{"formula": "KMnFeAs2(110) slab", "sg": "No. 67", "case": "7.3 Å film", "xc": "LDA", "magnetic moment [μB/atom]": 0.72}
{"formula": "tin ditelluride(001) slab", "sg": "No. 205", "case": "3.7 Å film", "xc": "PET-OMAD-S (machine-learned potential)", "surface energy [J/m2]": 0.30}
{"formula": "WMoTe4", "sg": "No. 51", "case": "neutral missing W atom (VW), 24-atom cell, from the pure elements", "xc": "optB88-vdW", "remark": "doubtful", "formation energy [eV]": 2.40}
{"formula": "chalcopyrite magnesium germanium phosphide", "xc": "r2SCAN", "volume [Å³/atom]": 22.0}
{"formula": "HfNb2(11-20) slab", "sg": "No. 164", "case": "4.7 Å film", "xc": "PBEsol", "work function [eV]": 4.27}
{"formula": "α-germanium monosulfide", "case": "freestanding sheet, 1 layer", "measured": "GeS (Pnma): band gap 1.6 eV (nanostructure, 60 layers, absorption edge)", "xc": "HSE06@PBE", "calculated band gap [eV]": 2.39}
{"formula": "Ge2SiN4", "sg": "No. 122", "case": "Bi replacing Ge (BiGe), 1 in 8", "xc": "PBE+D3", "net spin moment of the cell [μB]": 0.923, "largest spin moment on one atom [μB]": 0.179}
{"formula": "Ga2Al2SiO8(001) slab", "sg": "No. 12", "case": "14.9 Å film", "xc": "LDA", "remark": "doubtful: it includes the strain energy of another functional's geometry", "surface energy [J/m2]": 2.03}
{"formula": "tungsten disulfide", "sg": "No. 194", "case": "freestanding sheet, 3 layers", "measured": "WS2 (R3m): ionisation energy 5.74 eV (film, 1 layer)", "xc": "rev-vdW-DF2", "ionization potential [eV]": 5.31}
{"formula": "InGaAl4N6", "sg": "Cm", "case": "neutral Ga interstitial, 24-atom cell, from the pure elements", "xc": "r2SCAN", "formation energy [eV]": 8.54}
{"formula": "ZB indium arsenide", "case": "neutral missing As atom (VAs), 32-atom cell, As-rich", "xc": "LDA", "formation energy [eV]": 2.68}
{"formula": "HfPtSi", "sg": "No. 62", "case": "neutral Si antisite on the Pt site (SiPt), 24-atom cell, from the pure elements", "xc": "PW91", "remark": "doubtful: it includes the strain energy of another functional's geometry", "formation energy [eV]": 2.49}
{"formula": "TiSnSe4", "sg": "No. 12", "case": "freestanding sheet, 1 layer", "xc": "LDA", "formation energy [eV/atom]": -0.63}
{"formula": "Fe3Co2Ni", "sg": "Cmmm", "case": "(100) surface, 5.7 Å film", "xc": "MEAM (force field)", "surface energy [J/m2]": 2.28}
{"formula": "Bi3SbTe6", "sg": "No. 1", "case": "As replacing Te (AsTe) (site 1 of 6), 1 in 18", "xc": "optB88-vdW", "remark": "doubtful: it includes the strain energy of another functional's geometry", "substitution energy [eV]": 0.96}
{"formula": "Ti5Nb(010) slab", "sg": "No. 8", "case": "7.1 Å film", "xc": "r2SCAN", "surface energy [J/m2]": 2.09}
{"formula": "NiAl", "sg": "R-3m", "case": "(10-10) surface, 6.2 Å film", "measured": "NiAl (Pm-3m): work function 4.8 eV (single crystal, (110) face)", "xc": "RPBE", "work function [eV]": 4.22}
{"formula": "Pb2HfTiO6", "sg": "No. 38", "case": "Nb replacing Hf (NbHf), 1 in 4", "xc": "PBE+U", "remark": "doubtful", "net spin moment of the cell [μB]": 1, "largest spin moment on one atom [μB]": 0.250}
{"formula": "β-gallium oxide(100) slab", "sg": "No. 12", "case": "17.9 Å film", "xc": "r2SCAN+rVV10", "remark": "doubtful: it includes the strain energy of another functional's geometry", "surface energy [J/m2]": 0.89}
{"formula": "Mg17La2", "sg": "P63/mmc", "xc": "PBE", "density of states within about 0.4 eV of the Fermi level [states/eV per atom]": 0.467}
{"formula": "PbSnO2", "sg": "No. 99", "case": "freestanding sheet, 3 layers", "xc": "rev-vdW-DF2", "remark": "doubtful", "electron affinity [eV]": 5.55}
{"formula": "WSSe", "sg": "No. 160", "case": "freestanding sheet, 4 layers", "measured": "WSSe (R3m): optical gap 1.77 eV (film, 1 layer, 295 K, micro-photoluminescence peak)", "xc": "r2SCAN+rVV10", "calculated band gap [eV]": 0.00}
{"formula": "InS", "case": "sheet", "xc": "HSE06@PBE", "calculated widest gap near the Fermi level [eV]": 2.558, "calculated gap between filled and empty levels [eV]": 2.558}
{"formula": "HfZr", "sg": "P-6m2", "case": "neutral Hf vacancy, 36-atom cell", "xc": "LDA", "density of states within about 0.4 eV of the Fermi level [states/eV per atom]": 1.073}
{"formula": "MoSSe", "sg": "No. 8", "case": "freestanding sheet, 4 layers", "measured": "MoSSe (P3m1): optical gap 1.78 eV (film, 1 layer, 0 K, photoluminescence of the neutral exciton)", "xc": "r2SCAN+D3(BJ)", "calculated band gap [eV]": 1.06}
{"formula": "CuAu-ordered Ga2AsSb", "sg": "No. 115", "case": "neutral Li at an interstitial site (Li_{i}), under +2.4% of biaxial strain in the (001) plane, 32-atom cell", "xc": "PBEsol", "largest shift of a host atom [Å]": 0.104}
{"formula": "Hf3ZrC2Si2", "sg": "No. 6", "xc": "MACE-MPA-0 (machine-learned potential)", "remark": "doubtful: the cell and its end members may not have kept one structure", "energy of mixing from Zr2CSi and Hf2CSi in the Pmc21 structure [meV/atom]": -2.330}
{"formula": "3C-aluminum nitride", "case": "Si replacing N (SiN), 1 in 27", "measured": "undoped AlN (zincblende, F-43m): band gap 5.4 eV (298 K)", "xc": "PBE0", "remark": "doubtful", "calculated widest gap near the Fermi level [eV]": 1.771}
{"formula": "PbSnSeTe", "sg": "R3m", "case": "(11-20) surface, 4.4 Å film", "xc": "PBEsol", "mean distance to the nearest neighbour [Å]": 2.805, "distance between the film's outermost nuclei [Å]": 2.190, "shortest distance between two atoms [Å]": 2.726}
{"formula": "EuGe2-type calcium disilicide", "measured": "CaSi2 (C12, R-3m): formation enthalpy -151 kJ/mol (298 K)", "xc": "PBEsol", "remark": "doubtful: it includes the strain energy of another functional's geometry", "formation energy [eV/atom]": -0.41}
{"formula": "alpha-quartz-type GaAsO4", "sg": "P3121", "xc": "PBE0@PBE", "calculated band gap [eV]": 5.92}
{"formula": "aluminum niobate", "sg": "No. 119", "case": "neutral native O interstitial (O_{i}), 30-atom cell", "xc": "r2SCAN", "calculated widest gap near the Fermi level [eV]": 1.991, "calculated gap between filled and empty levels [eV]": 1.991}